{"compound": "CsTaN2", "space_group": "I-42d, tetragonal", "method": "HSE", "calculated least direct gap [eV]": 3.32, "experimental value": "CsTaN2 (Fd-3m): band gap 2.2 eV (powder, diffuse reflectance)"}
{"compound": "hexalithium uranate", "space_group": "R-3m, rhombohedral", "method": "r²SCAN", "energy of formation [eV per atom]": -2.57}
{"compound": "Nb2SbH2Te3", "space_group": "Pm, monoclinic", "method": "r²SCAN", "net moment [μB per atom]": 0.00}
{"compound": "Y3IrI3", "space_group": "P21/m, monoclinic", "method": "r2SCAN+rVV10", "spin polarisation of the current, negative for the minority spin [%]": 0.0, "root-mean-square Fermi velocity [10⁵ m/s]": 2.59, "lowest plasma frequency of any direction [eV]": 0.35, "resistivity times mean free path [10⁻¹⁶ Ω m²]": 61.1, "resistivity times mean free path, along the best axis [10⁻¹⁶ Ω m²]": 29.5, "resistivity times mean free path, along the worst axis [10⁻¹⁶ Ω m²]": 626.5}
{"compound": "vacancy-ordered double perovskite cesium tellurium chloride", "space_group": "Fm-3m, cubic", "method": "r2SCAN+rVV10", "density [g/cm³]": 3.60, "energy above competing phases [meV/atom]": -107, "cohesive energy [eV/atom]": 2.94, "experimental value": "density 3.51 g/cm³ (cubic)"}
{"compound": "ThNi2Si2", "space_group": "I4/mmm", "method": "GGA-PBEsol", "phonon-limited resistivity at 300 K along the best direction [μΩ cm]": 11.67, "ratio of the highest to the lowest resistivity by direction": 1.94, "resistivity at 300 K of a square wire 8 nm wide [μΩ cm]": 21.2}
{"compound": "SrBi2S4", "space_group": "R-3m, rhombohedral", "method": "r2SCAN+rVV10", "volume [Å³ per atom]": 26.5}
{"compound": "BN", "space_group": "P-6m2", "method": "r²SCAN", "mean electron mass [electron masses]": 0.64}
{"compound": "RhPb2", "space_group": "Fm-3m", "method": "anisotropic Eliashberg theory in PBEsol", "superconducting temperature by anisotropic Eliashberg theory [K]": 0.7, "experimental value": "RhPb2 (C16, I4/mcm): superconducting temperature 2.66 K"}
{"compound": "AgTiO(BO3)", "space_group": "P-6, hexagonal", "method": "r²SCAN", "energy of formation [eV per atom]": -2.30}
{"compound": "W2O5Cl2", "space_group": "C2/m", "method": "r2SCAN+D4", "volume [Å³ per atom]": 17.8}
{"compound": "silver telluride", "space_group": "Pnma, orthorhombic", "method": "r²SCAN", "energy of formation [eV per atom]": -0.07, "experimental value": "Ag2Te (orthorhombic): formation enthalpy -36 kJ/mol (298 K)"}
{"compound": "RbAuP", "space_group": "Cmce", "method": "r²SCAN", "net moment [μB per atom]": 0.00}
{"compound": "NaBaP", "space_group": "P-62m", "method": "r²SCAN", "largest coupling of a longitudinal thickness vibration [%]": 0.0, "largest longitudinal piezoelectric strain coefficient [pC/N]": 0.8, "largest longitudinal piezoelectric stress coefficient [C/m²]": 0.03, "largest transverse coefficient e31,f of a clamped film [C/m²]": 0.04, "largest longitudinal piezoelectric voltage coefficient [mV m/N]": 5.0, "largest harvesting figure e31,f²/ε [GPa]": 0.0}
{"compound": "hexagonal GaTe", "space_group": "P63/mmc", "method": "r2SCAN+rVV10", "energy of formation [eV per atom]": -0.41, "experimental value": "GaTe (C2/m): formation enthalpy -78 kJ/mol (298 K, calorimetry)"}
{"compound": "TiNbCCl2", "space_group": "P3m1, trigonal", "system": "wavelength: 633, thickness: 10", "method": "r²SCAN", "chroma C*": 7, "share of sunlight that a flat surface absorbs [%]": 56, "transmittance of daylight through a film 10 nm thick [%]": 57, "width of the hyperbolic range of photon energy [eV]": 1.14, "contrast of the reflectance between polarisations at 633 nm [points]": 1}